First-principles data

β-BeO; DFT (r2SCAN); calculated Eg 8.1 eV; vs expt.: BeO (wurtzite, P63mc): band gap = 10.6 eV
KAu(CN)2 in R-3; DFT (r2SCAN); formation energy from the elements -0.1 eV atom⁻¹
NaLiSr2F6 in Fm-3m; DFT (PBE); net spin moment 0.0 μB/atom
orthorhombic MnCuAl5 in Cmc21; DFT (r2SCAN); volume 15 A^3/atom
tetragonal LiScHfO4 in I-4m2; hybrid DFT (HSE06); net spin moment 0.0 μB/atom
orthorhombic CuNiF4 in Cmmm; r2SCAN+U; volume 11 A^3/atom
Mg5SeS4 in R-3m; hybrid DFT (HSE06); calculated Eg 3.0 eV
monoclinic LuOF; G0W0 with spin-orbit coupling; calculated Eg 7.3 eV
tetragonal Ti2VMnOs4 in P4/mmm; DFT (r2SCAN); bulk modulus B 267 GPa
cubic perovskite CsCaCl3 in Pm-3m; r2SCAN+rVV10; formation energy from the elements -2.7 eV atom⁻¹
orthorhombic NaClO4; hybrid DFT (HSE06); calculated minimum direct band gap 8.37 eV
tetragonal Rb2TeBr2F4 in I4/mmm; DD-r2SCANH with spin-orbit coupling; calculated Eg 4.2 eV
monoclinic Ca3As4 in P21/c; DFT (r2SCAN); formation energy from the elements -1.1 eV atom⁻¹
MgAl2S4 in R3m; r2SCAN+rVV10; volume 20 A^3/atom; vs expt.: MgAl2S4 (Pnma): volume = 19.10 Å³/atom (diffraction)
rhombohedral Eu2HBr4 in R-3m; DFT (r2SCAN); net spin moment 2.0 μB/atom
monoclinic Na3Ni4O8 in C2/m; r2SCAN+U (remark: the magnetic order is undecided); net spin moment 0.1 μB/atom